Computed values

HSE06 gives ordered TiTa0.5Nb0.5C2 [P4mm, No. 99] an electronic density of states near the Fermi level (within about 0.2 eV) of 0.201 states/eV per atom. HSE06 predicts that ordered W0.5Mo0.5Si [Imm2, No. 44] (at the lattice parameters of WTiSi2) has an electronic density of states near the Fermi level (within about 0.2 eV) of 0.587 states/eV per atom and an average Fermi velocity of 5.937 10⁵ m/s. r²SCAN+D3(BJ) predicts that γ-TiCu [P4/nmm, No. 129] (+3% biaxial strain in (110), no Poisson relaxation) has an electronic density of states near the Fermi level (within about 0.2 eV) of 0.599 states/eV per atom, an average Fermi velocity of 3.853 10⁵ m/s, an E(ε) − E(0) of 25.85 meV/atom and a mean in-plane stress σ_∥ (positive = tensile) of 9.252 GPa. PBEsol gives ordered Ba0.5Sr1.5Zn [P4mm, No. 99] an electronic density of states near the Fermi level (within about 0.2 eV) of 0.820 states/eV per atom. PBEsol predicts that Er2BiTe [R-3m, No. 166] (at 4.5 GPa) (remark: doubtful) has an electronic density of states near the Fermi level (within about 0.2 eV) of 3.682 states/eV per atom. r²SCAN+rVV10 gives NbMo2Se2Te4 [P3m1, No. 156] (ε_biax = -1.5% in the (0001) plane) an electronic density of states near the Fermi level (within about 0.2 eV) of 0.510 states/eV per atom, an E(ε) − E(0) of 5.497 meV/atom and a mean in-plane stress σ_∥ (positive = tensile) of -2.516 GPa. PBEsol predicts that MgSc2Pd3 [P4/mmm] has an electronic density of states near the Fermi level (within about 0.2 eV) of 0.530 states/eV per atom, a free-carrier plasma energy averaged over all directions of 5.918 eV, an intraband plasma frequency ω_p (E ∥ ab) of 5.676 eV, a c-axis Drude plasma frequency of 6.374 eV, a directionally averaged resistivity–mean free path product of 9.126 10⁻¹⁶ Ω m² and an ab-plane ρ × λ of 10.20 10⁻¹⁶ Ω m². r2SCAN predicts that AlInPBi [Pmm2, No. 25] has an electronic density of states near the Fermi level (within about 0.2 eV) of 0.024 states/eV per atom. r²SCAN+rVV10 gives MnCu4In [F-43m, No. 216] (uniaxial [110] strain of +3%, laterally clamped) an electronic density of states near the Fermi level (within about 0.2 eV) of 0.328 states/eV per atom, a spin polarization around the Fermi energy of 22.95 %, a maximum atom-resolved spin moment of 4.313 Bohr magnetons, an E(ε) − E(0) of 7.320 meV/atom and a stress along the uniaxial loading direction (positive for tension) of 5.617 GPa. Measurements on unstrained MnCu4In (P63mc) find an ordered moment of 4.5 μB (for Mn, at 22 K, by neutron diffraction). LDA gives Nb2BAs [P6_3/mmc, No. 194] an electronic density of states near the Fermi level (within about 0.2 eV) of 0.294 states/eV per atom. PBEsol predicts that Ag3Al5 [Amm2] has an electronic density of states near the Fermi level (within about 0.2 eV) of 0.327 states/eV per atom. r2SCAN gives LaYSiSe [R3m, No. 160] an electronic density of states near the Fermi level (within about 0.2 eV) of 0.212 states/eV per atom, an average Fermi velocity of 3.710 10⁵ m/s, a free-carrier plasma energy averaged over all directions of 1.619 eV, an intraband plasma frequency ω_p (E ∥ ab) of 1.694 eV, a c-axis Drude plasma frequency of 1.458 eV and a directionally averaged resistivity–mean free path product of 84.42 10⁻¹⁶ Ω m².